According to optPBE-vdW, Ti₅Mo₃C₂N₂ (space group #5) (+6.75% [100]/[010] shear strain) has a density of states within about 0.4 eV of the Fermi level of 0.654 states/eV per atom, an energy relative to the unstrained cell of 16.04 meV/atom and a shear stress of 6.112 GPa.
According to HSE, BaZn2Si2O7 (space group Cmcm) (+3% shear strain between [100] and [001]) has a theoretical band gap of 5.3 eV.
According to HISS, BeZnSeTe (space group I-4m2) (remark: doubtful: it includes the strain energy of another functional's geometry) has an energy relative to the Pmm2 order of 6.720 meV/atom.
According to r²SCAN, InAl₃P₄ (space group #38) (fixed GaAl₃P₄ cell) has an electron effective mass of 0.32 electron masses.
According to GGA-PBEsol, YAlCO (space group #166) (-0.8% strain applied along the [11-20] axis) has a hole mass (harmonic mean over directions) of 0.419 m_e, an energy relative to the unstrained cell of 0.749 meV/atom and a uniaxial stress, positive in tension of -2.179 GPa.
According to PBE0@PBE, LaSO (space group #64) (-1.2% (010) biaxial strain) has a theoretical band gap of 3.4 eV. Experiment gives LaSO (Cmce) an optical gap of 2.56 eV (the onset of absorption within the sulphur pairs, at an unstated temperature, by diffuse reflectance, on a powder).
At the r²SCAN level, BaBi2S6 (space group P-31m) shows an electron effective mass of 0.65 electron masses.
At the r²SCAN level, LaNiSb (space group #194) shows a volume of 24 Å³ per atom.
At the r²SCAN level, Zr₄Ta₂SiC₄ (space group #12) (at a pressure of 2 GPa) shows a lattice constant a of 5.838 Å, a lattice constant b of 10.05 Å, a lattice constant c of 5.834 Å, a density of 8.376 g/cm³, a mean distance to the nearest neighbour of 2.274 Å and a shortest distance from Si to its first shell of neighbours of 2.394 Å.
According to HSE, NbSnTeS₂Se (space group #8) (remark: doubtful: it includes the strain energy of another functional's geometry) has a formation energy of -0.5 eV per atom.
At the HSE level, Cr2Ni2AgAu3 (space group Fmmm) shows a theoretical band gap of 0.0 eV.
At the GGA-PBEsol level, Ru₄Ag₂CuNi₅ (space group #8) (ordered, space group Cm, 44% unlike pairs) shows a formation energy of 0.4 eV per atom.
At the GGA-PBEsol level, YbPdAs (space group P-62m) (at 4 GPa) (remark: doubtful: the pseudopotential, basis or grid may have caused an error) shows a density of states within about 0.2 eV of the Fermi level of 0.474 states/eV per atom.
According to r²SCAN, ZnS (space group #186) (at a pressure of 10 GPa) has a volume of 18 Å³ per atom. Experiment gives ZnS (16-layer polytype, P63mc) at ambient pressure a volume of 19.78 Å³/atom (diffraction).
According to LDA, Mo₂S₂SeTe (space group #156) (-3% (0001) biaxial strain) has a volume of 18 Å³ per atom.
At the OFR2 level, ReFe₂Si (space group #225) shows a magnetic moment of 0.7 μB per atom.
According to HSE12s, 1T-PdSe₂ (space group #164) (+2.4% strain applied along the [0001] axis) has a density of states within about 0.2 eV of the Fermi level of 0.292 states/eV per atom and a mean Fermi velocity of 4.641 10⁵ m/s.
According to HSEsol, Pb₅S₂SeTe₂ (space group #107) (ε_biax = +2.4% in the (110) plane, all other strains zero) has a theoretical band gap of 1.0 eV.
According to HSE, LaFeSe₃ (space group #62) has a magnetic moment of 0.6 μB per atom.
At the GGA-PBEsol level, VMoNi₄ (space group #59) shows a density of states within about 0.4 eV of the Fermi level of 0.775 states/eV per atom.
According to r²SCAN, TaMoCo8Al2 (space group P3m1) (remark: doubtful) has a lowest optical phonon at the zone centre (negative if imaginary) of 66.66 cm⁻¹.
According to r2SCAN+D3(BJ), LuScH₂Br₄ (space group #174) has a formation energy of -1.7 eV per atom.
According to r²SCAN, PtO (space group #225) has a density of states within about 0.2 eV of the Fermi level of 0.559 states/eV per atom, a mean Fermi velocity of 7.978 10⁵ m/s and an energy relative to the P42/m structure of 785.8 meV/atom.
At the MS0 level, V2Hf2O7 (space group C2/m) shows a magnetic moment of 0.4 μB per atom.
According to GGA-PBEsol, VCo (space group #221) (ε = +3% along [111], all other strain components zero) has a density of states within about 0.2 eV of the Fermi level of 1.067 states/eV per atom, a mean Fermi velocity of 2.541 10⁵ m/s, a spin polarisation near the Fermi level of 69.34 %, a largest spin moment on one atom of 1.211 μB, a magnetocrystalline anisotropy (positive for an easy axis) of 0.002 meV/atom and a magnetocrystalline anisotropy per volume (positive for an easy axis) of 0.026 MJ/m³.
At the HSEsol level, Zn₂Si₂P₃Sb (space group #5) shows a theoretical band gap of 1.5 eV.
According to HSE, MgCdHg4S6 (space group Cm) (+0.8% uniaxial strain along [100]) has a volume of 25 Å³ per atom.
According to HSE06+BSE, SnMgSe₂ (space group #59) has a median energy of the optical transitions of 2.450 eV.
According to r²SCAN, ZnPbO3 (space group R32) has a lattice constant a of 5.415 Å, a lattice constant c of 14.57 Å, a density of 8.631 g/cm³ and a mean distance to the nearest neighbour of 2.089 Å.
At the GGA-PBEsol level, Ga₅NPAs₃ (space group #8) (at a pressure of 2 GPa) shows a volume of 19 Å³ per atom.
According to rSCAN, TiWCSi (space group #160) (-1.2% (0001) biaxial strain) has a density of states within about 0.2 eV of the Fermi level of 0.742 states/eV per atom and a mean Fermi velocity of 3.952 10⁵ m/s.
According to HSE12s, a two-dimensional structure of GeSeTe (isotropic in-plane strain of +1%) has a theoretical band gap of 0.0 eV.